{"compound": "ordered Ga0.5Al0.5Sb0.5As0.5", "space_group": "Pm", "method": "DFT (LDA)", "ΔHf [eV/atom]": -0.2}
{"compound": "HfZrNbS6", "space_group": "Cm", "system": "freestanding sheet, 1-layer slab", "method": "PET-OMat-S (machine-learned potential)", "remark": "doubtful: it includes the strain energy of another functional's geometry", "ΔHf [eV/atom]": -1.3}
{"compound": "ordered In0.5Ga0.5Sb", "space_group": "P3m1", "method": "PBE+D3(BJ)", "remark": "doubtful: it includes the strain energy of another functional's geometry", "ΔHf [eV/atom]": 0.0}
{"compound": "A15 Ta3Sn", "method": "DFT-PBE", "ΔHf [eV/atom]": 0.0}
{"compound": "RbAlHf2S5O", "space_group": "Amm2", "method": "DFT (LDA)", "ΔHf [eV/atom]": -1.8}
{"compound": "ordered Sc0.5In0.5N", "space_group": "R-3m", "method": "MACE-MPA-0+D3(BJ) (machine-learned potential)", "ΔHf [eV/atom]": -1.0}
{"compound": "ordered CaTe0.25Se0.75", "space_group": "Pm-3m", "method": "PET-OMat-S (machine-learned potential)", "ΔHf [eV/atom]": -1.9}
{"compound": "Ca2Pb3SnSb2", "space_group": "P-4m2", "method": "DFT-r2SCAN", "remark": "doubtful: it includes the strain energy of another functional's geometry", "ΔHf [eV/atom]": -0.4}
{"compound": "ordered In0.625Al0.375As0.25Sb0.75", "space_group": "Pm", "method": "PET-OMat-S (machine-learned potential)", "ΔHf [eV/atom]": -0.1}
{"compound": "ordered In0.4Ga0.6As0.6Sb0.4", "space_group": "Cm", "method": "MACE-MPA-0 (machine-learned potential)", "ΔHf [eV/atom]": -0.2}
{"compound": "ordered CaSi1.25Ge0.75", "space_group": "R3m", "method": "AM05", "remark": "doubtful: it includes the strain energy of another functional's geometry", "ΔHf [eV/atom]": -0.4}
{"compound": "Ga5AlPN5", "space_group": "Cm", "method": "SevenNet-l3i5 (machine-learned potential)", "ΔHf [eV/atom]": -0.5}
{"compound": "CuZnSSe", "space_group": "P3m1", "method": "DFT-PBE", "ΔHf [eV/atom]": -0.4}
{"compound": "ordered Sc0.5Al0.5BN2", "space_group": "Pm", "method": "DFT-PBEsol", "ΔHf [eV/atom]": -1.1}
{"compound": "Ga2AlInO6", "space_group": "R3", "method": "revPBE", "remark": "doubtful: it includes the strain energy of another functional's geometry", "ΔHf [eV/atom]": -1.8}
{"compound": "rock-salt TaC", "method": "RPBE", "remark": "doubtful: it includes the strain energy of another functional's geometry", "ΔHf [eV/atom]": -0.6, "experiment": "formation enthalpy -143.6 kJ/mol (298 K)"}
{"compound": "TiOBr", "space_group": "Pmmn", "system": "freestanding sheet, 1-layer slab", "method": "SevenNet-l3i5 (machine-learned potential)", "remark": "doubtful: it includes the strain energy of another functional's geometry", "ΔHf [eV/atom]": -2.2}
{"compound": "ordered In0.5Ga0.5Se0.375S0.125Te0.5", "system": "freestanding sheet", "method": "DFT (LDA)", "remark": "doubtful: it includes the strain energy of another functional's geometry", "ΔHf [eV/atom]": -0.4}
{"compound": "Hf5TiMo2N4", "space_group": "C2", "method": "DFT-PBEsol", "ΔHf [eV/atom]": -1.1}
{"compound": "CdI2-type HfS2", "method": "optB88-vdW", "remark": "doubtful: it includes the strain energy of another functional's geometry", "ΔHf [eV/atom]": -1.9}
{"compound": "Li3Ga2", "space_group": "R-3m", "method": "DFT-PBEsol", "ΔHf [eV/atom]": -0.3}
{"compound": "1T-NbS2", "space_group": "P-3m1", "system": "freestanding sheet, 1-layer slab", "method": "PET-OMat-S (machine-learned potential)", "remark": "doubtful: it includes the strain energy of another functional's geometry", "ΔHf [eV/atom]": -1.0}
{"compound": "YScInN3", "space_group": "I4mm", "method": "DFT-PBEsol", "remark": "doubtful: it includes the strain energy of another functional's geometry", "ΔHf [eV/atom]": -1.2}
{"compound": "ordered In0.5Ga0.5S0.75Te0.25", "space_group": "Cm", "method": "DFT (LDA)", "remark": "doubtful: it includes the strain energy of another functional's geometry", "ΔHf [eV/atom]": -0.6}
{"compound": "Ni4AgCuSnSb", "space_group": "I-4m2", "method": "BLYP", "remark": "doubtful: it includes the strain energy of another functional's geometry", "ΔHf [eV/atom]": 0.2}
{"compound": "matlockite-type BiOI", "method": "PBE+D3", "remark": "doubtful: it includes the strain energy of another functional's geometry", "ΔHf [eV/atom]": -1.1}
{"compound": "ordered PdSe1.25S0.75", "space_group": "R3", "method": "DFT-r2SCAN", "ΔHf [eV/atom]": -0.3}
{"compound": "1T-HfSe2", "space_group": "P-3m1", "method": "r²SCAN+rVV10", "remark": "doubtful: it includes the strain energy of another functional's geometry", "ΔHf [eV/atom]": -1.6}
{"compound": "ordered Ta0.5Nb0.5Te0.5Se3.5", "space_group": "P1", "method": "PBE+SOC", "remark": "doubtful: it includes the strain energy of another functional's geometry", "ΔHf [eV/atom]": -0.5}
{"compound": "4H-NbSe2", "space_group": "P-6m2", "system": "sheet, 1 layer", "method": "DFT-r2SCAN", "remark": "doubtful: it includes the strain energy of another functional's geometry", "ΔHf [eV/atom]": -1.0}
{"compound": "wurtzite InN", "space_group": "P63mc", "method": "PW91", "remark": "doubtful: it includes the strain energy of another functional's geometry", "ΔHf [eV/atom]": 0.1, "experiment": "formation enthalpy -17 kJ/mol"}
{"compound": "WS2", "space_group": "P63/mmc", "method": "PBE+D3(BJ)", "ΔHf [eV/atom]": -0.9, "experiment": "formation enthalpy -259.4 kJ/mol (thermochemical tables)"}